Computed values

LDA run on rhombohedral KSCl₆ (R3̄m, #166) finished: TDDFT absorption depth at 30.4 nm = 140.3 nm, TDDFT absorption depth at 58.4 nm = 10.0 nm, TD-DFT reflectivity R at λ = 30.4 nm = 0.46 %, TD-DFT reflectivity R at λ = 58.4 nm = 8.0 %, ratio of the absorption depth at 30.4 nm to that at 58.4 nm = 14.0
r²SCAN run on cubic NaPtGa₂ (Fm3̄m, #225) finished: calculated density = 9.39 g/cm3, energy above the lowest-energy combination of other phases = 134 meV per atom, cohesive energy Ec = 3.50 eV/atom, density of states at the Fermi energy = 0.25 per eV per atom
r²SCAN+rVV10 run on monoclinic ZrSn₆F₁₆ (C2/c, #15) finished: lowest optical phonon frequency at Γ = 7 cm-1, frequency of the highest optical mode at the Γ point (LO–TO splitting included) = 585 cm-1, lowest principal static relative permittivity = 14.99
r²SCAN run on tetragonal Zr₂BC₂ (I4/mmm, #139) finished: average volume per atom = 12 Å³ per atom
PBEsol run on tetragonal MgAl₂ (I4/mmm, #139) finished: formation energy from the elements = 0.0 eV/atom
PBEsol run on Heusler MgPd₂In finished: magnetic moment per atom = 0.0 μB/atom
linear response in PBEsol run on cubic PdSn₂ (Fm3̄m, #225) finished: electron-phonon coupling constant = 0.42
r²SCAN, with a core hole run on tetragonal Sc₂AlSi₂ (P4/mbm, #127), element: Al finished: mean Al 2p3/2 BE (with core hole) = 72.94 eV, range of Al 2p3/2 core-level binding energies across sites = 0.00 eV
HSE06 run on monoclinic AgP₂ (P2₁/c, #14) finished: computed bandgap = 1.2 eV
r²SCAN+rVV10 run on tetragonal Rb₂PoBr₆ (I4/m, #87) finished: formation energy from the elements = -1.3 eV/atom
GW (G0W0@r²SCAN) run on triclinic La₂Cd₃Sn₃O₁₂ (P1̄, #2), start: r²SCAN finished: computed bandgap = 3.0 eV
r²SCAN run on rhombohedral Sr₂H₂(BH₄)I (R3m, #160) finished: average volume per atom = 18 Å³ per atom
r²SCAN+rVV10, from the Fermi surface run on monoclinic K₂NbMo₅S₆ (Pm, #6) finished: ⟨ωp⟩ = 1.92 eV
r²SCAN run on Ti3Se4 (C2/m) (remark: the magnetic order is undecided) finished: largest local moment = 0.77 Bohr magnetons, Js = 0.00 T, magnitude of the spin polarization at the Fermi level = 0.0 %
PBEsol run on cubic NiIrZn₂ (Fm3̄m, #225), compare: structure finished: V0 (PBEsol) = 12.55 Å³ per atom, PBEsol formation energy = -0.207 eV/atom
Boltzmann transport at a constant relaxation time (r²SCAN's bands fitted to HSE06's, with spin-orbit coupling) run on tetragonal Li₂PdH₄ (I4/mmm, #139) finished: thermoelectric power factor (PF) anisotropy ratio, best/worst axis, with electron doping optimized for the best axis (T = 600 K) = 1.7, ratio of the maximum p-type power factor along the best axis to the worst-axis power factor at the same carrier concentration and 600 K = 3.0, complexity factor Nv*K* for p-type doping of 10²¹ carriers/cm³ at 600 K = 3.1
r²SCAN run on K2PtH6 (Fm-3m) finished: maximum phonon frequency ω_max at the Gamma point (no NAC) = 2136 cm-1, lowest optical phonon frequency = 115 cm-1, frequency of H vibrating in phase with its periodic images = 1285 cm-1
G0W0 with spin-orbit coupling run on rhombohedral CdCN₂ (R3̄m, #166) finished: computed bandgap = 4.2 eV
PBEsol, harmonic run on rhombohedral Li₂Zr(CN₂)₃ (R3̄c, #167) finished: lowest Γ-point optical phonon frequency (PBEsol, negative if imaginary) = 11 cm-1, highest zone-centre vibrational frequency in PBEsol neglecting LO–TO splitting = 2243 cm-1, lowest cell-doubling zone-boundary phonon frequency from PBEsol (imaginary frequencies given as negative) = 9 cm-1, most negative phonon frequency (PBEsol, 0 if no imaginary modes) = 0 cm-1, maximum phonon frequency (PBEsol) = 2243 cm-1, centroid of the PBEsol phonon density of states = 547 cm-1
r²SCAN+rVV10 run on SrIn2Cl4 (I-42d) finished: magnetic moment per atom = 0.0 μB/atom
PET-OMAD, anharmonic (SCPH) (on a structure that the potential relaxed and DFT didn't) run on rhombohedral LiAgBr₂ (R3̄m, #166), temperature: 300 finished: lowest static mode wavenumber in the superlattice at room temperature from SCPH using a machine-learned force field = 17 cm-1, static ω of the softest cell-doubling phonon (T = 300 K, SCPH, ML potential) = 31 cm-1, lattice anharmonicity σ from SCPH calculations at room temperature with a machine-learned force field = 0.51, vibrational free energy F_vib at room temperature (SCPH, ML potential) = -59.7 meV per atom, minimum T with no imaginary phonon modes (SCPH + MLIP) = 0.0 K
anisotropic Eliashberg theory in PBEsol run on MoReBe4 (F-43m) finished: superconducting critical temperature Tc (anisotropic Migdal–Eliashberg) = 0.0 K
r²SCAN+rVV10 run on Ra2AsBr (R-3m) finished: formation energy from the elements = -1.8 eV/atom
HSE06 run on Ag3AsO4 (P-43n) finished: computed lowest direct bandgap = 1.45 eV, calculated density = 6.47 g/cm3, energy above the lowest-energy combination of other phases = -90 meV per atom [experiment: band gap 1.6 eV (powder), density 6.66 g/cm³ (298 K)]